Computed values

compound & space group & case & measured & functional & result \\
\hline
Zn$_{4}$CsP$_{2}$As & P4/mmm, #123 & - & - & DFT (r2SCAN) & lattice parameter a 4.096 angstrom; c-axis length 10.55 angstrom \\
dicalcium cuprate & Immm, orthorhombic & Cd at the Ca position (Cd$_{Ca}$), 1 out of 10 & - & DFT (r2SCAN) & lattice parameter a 3.240 angstrom; b-axis lattice constant 3.784 angstrom; c-axis length 12.10 angstrom; mean dopant-site bond length (CN = 7) 2.453 angstrom; relative change in volume per atom -0.289 % \\
Cu$_2$SiS$_3$ & Fdd2, orthorhombic & O at the S position (O$_{S}$) (site 3 of 3), 1 out of 12 & - & hybrid DFT (HSE06) & lattice parameter a 7.523 angstrom; b-axis lattice constant 22.78 angstrom; c-axis length 10.01 angstrom; mean dopant-site bond length (CN = 4) 2.347 angstrom; relative change in volume per atom 0.021 % \\
InGaSe2 & P-6m2 & Mg substituting for Ga (next to 1 In and 3 Se), 1 in 12 & - & r²SCAN+D3(BJ) & lattice parameter a 3.908 angstrom; c-axis length 32.64 angstrom; mean dopant-site bond length (CN = 4) 2.645 angstrom; relative change in volume per atom 0.175 % \\
Ti6Pt7Al16 & Fm-3m & Ni substituting for Pt (site 1 of 2), 1 in 7 & - & DFT (r2SCAN) & lattice parameter a 12.10 angstrom; mean dopant-site bond length (CN = 8) 2.450 angstrom; relative change in volume per atom -1.550 % \\
Ag2CuSn & Pmmn & - & - & DFT (r2SCAN) & lattice parameter a 4.659 angstrom; b-axis lattice constant 5.727 angstrom; c-axis length 5.192 angstrom; density 9.543 g/cc; mean nearest-neighbour (NN) spacing 2.859 angstrom; minimum interatomic distance 2.851 angstrom \\
K$_2$CuNbS$_4$ & Fddd, orthorhombic & - & a = 5.585, b = 13.132, c = 23.126 Å (diffraction, on the paper's own axes) & DFT (r2SCAN) & lattice parameter a 5.544 angstrom; b-axis lattice constant 13.19 angstrom; c-axis length 23.22 angstrom \\
Ti$_5$Se$_4$ & I4/m, tetragonal & Li at the Ti position (Li$_{Ti}$) (12-fold site), 4% Li substitution & - & DFT (r2SCAN) & lattice parameter a 9.648 angstrom; c-axis length 3.519 angstrom; mean dopant-site bond length (CN = 12) 2.782 angstrom; relative change in volume per atom -0.013 % \\
YScN$_2$ & Pmm2, orthorhombic & O at the N position (O$_{N}$) (site 7 of 8), 1 out of 16 & - & DFT (r2SCAN) & lattice parameter a 4.706 angstrom; b-axis lattice constant 4.727 angstrom; c-axis length 9.403 angstrom; mean dopant-site bond length (CN = 6) 2.412 angstrom; relative change in volume per atom -0.407 % \\
Y$_3$Au$_2$Al & P4/mmm, tetragonal & - & - & DFT (r2SCAN) & lattice parameter a 3.589 angstrom; c-axis length 10.83 angstrom; density 8.182 g/cc; mean nearest-neighbour (NN) spacing 3.088 angstrom; average distance d$_{avg}$ from Al to the 8 nearest atoms 3.140 angstrom \\
SrMgGa$_4$ & P-6m2, hexagonal & - & - & DFT (r2SCAN) & lattice parameter a 4.392 angstrom; c-axis length 7.593 angstrom; density 5.117 g/cc; mean nearest-neighbour (NN) spacing 2.735 angstrom; minimum interatomic distance 2.596 angstrom \\
NiIn2 & Fddd & - & - & DFT (r2SCAN) & lattice parameter a 5.284 angstrom; b-axis lattice constant 9.499 angstrom; c-axis length 17.48 angstrom; density 8.732 g/cc; mean nearest-neighbour (NN) spacing 2.681 angstrom; minimum interatomic distance 2.652 angstrom \\
rhombohedral perovskite lanthanum aluminate & - & Lu at the La position (Lu$_{La}$), 1 out of 8 & - & hybrid DFT (HSE06) & lattice parameter a 5.346 angstrom; c-axis length 13.03 angstrom; mean dopant-site bond length (CN = 12) 2.641 angstrom; relative change in volume per atom -0.727 % \\
Hg$_3$S$_2$Se & Cmc2$_1$, orthorhombic & - & - & DFT (r2SCAN) & lattice parameter a 12.76 angstrom; b-axis lattice constant 7.360 angstrom; c-axis length 6.946 angstrom; density 7.584 g/cc; mean nearest-neighbour (NN) spacing 2.584 angstrom; minimum interatomic distance 2.564 angstrom \\
Ir$_8$In & I4/mmm, tetragonal & Co at the Ir position (Co$_{Ir}$) (next to 2 In and 10 Ir), 1 out of 24 & - & DFT (r2SCAN) & lattice parameter a 8.264 angstrom; c-axis length 3.884 angstrom; mean dopant-site bond length (CN = 12) 2.744 angstrom; relative change in volume per atom -0.523 % \\
Cr2B & I4/mcm & Te substituting for B, 1 in 8 & - & DFT (r2SCAN) & lattice parameter a 5.262 angstrom; c-axis length 4.332 angstrom; mean dopant-site bond length (CN = 10) 2.420 angstrom; relative change in volume per atom 8.285 % \\
ZrMnPt2 & - & (100) film, about 8 Å thick & - & DFT (PBEsol) & lattice parameter a 3.912 angstrom; b-axis lattice constant 8.246 angstrom; mean nearest-neighbour (NN) spacing 2.703 angstrom; vertical height h between the lowest and highest atoms 5.799 angstrom \\
In$_3$GeO$_6$ & Cmc2$_1$, orthorhombic & Sn at the In position (Sn$_{In}$) (5-fold site), 1 out of 12 & - & DFT (r2SCAN) & lattice parameter a 8.595 angstrom; b-axis lattice constant 10.80 angstrom; c-axis length 5.609 angstrom; mean dopant-site bond length (CN = 5) 2.359 angstrom; relative change in volume per atom 0.551 % \\
Sr$_2$Ag$_3$InBi$_4$ & C222, orthorhombic & Pd at the Ag position (Pd$_{Ag}$) (4-fold site), 1 out of 9 & - & DFT (PBEsol) & lattice parameter a 6.920 angstrom; b-axis lattice constant 6.885 angstrom; c-axis length 11.97 angstrom; mean dopant-site bond length (CN = 4) 2.916 angstrom; relative change in volume per atom -1.434 % \\
Al2SiTe & I-42d & Ga substituting for Al, 1 in 16 & - & DFT (r2SCAN) & lattice parameter a 5.961 angstrom; c-axis length 11.89 angstrom; mean dopant-site bond length (CN = 4) 2.596 angstrom; relative change in volume per atom -0.101 % \\
Zr$_6$RuTe$_2$ & P31m, trigonal & - & - & DFT (r2SCAN) & lattice parameter a 7.877 angstrom; c-axis length 3.632 angstrom \\
Ni2GeO4 & Fd-3m & As substituting for Ge, 1 in 4 & - & DFT (r2SCAN) & lattice parameter a 8.255 angstrom; mean dopant-site bond length (CN = 4) 1.840 angstrom; relative change in volume per atom 1.215 % \\
WAl$_5$ & P6$_3$22, hexagonal & Mo at the W position (Mo$_{W}$), 1 out of 6 & - & DFT (r2SCAN) & lattice parameter a 4.871 angstrom; c-axis length 8.826 angstrom; mean dopant-site bond length (CN = 12) 2.773 angstrom; relative change in volume per atom 0.025 % \\
ZrNb2VN4 & Imm2 & - & - & DFT (r2SCAN) & lattice parameter a 2.986 angstrom; b-axis lattice constant 10.92 angstrom; c-axis length 5.150 angstrom; density 7.590 g/cc; mean nearest-neighbour (NN) spacing 2.166 angstrom; minimum interatomic distance 2.150 angstrom \\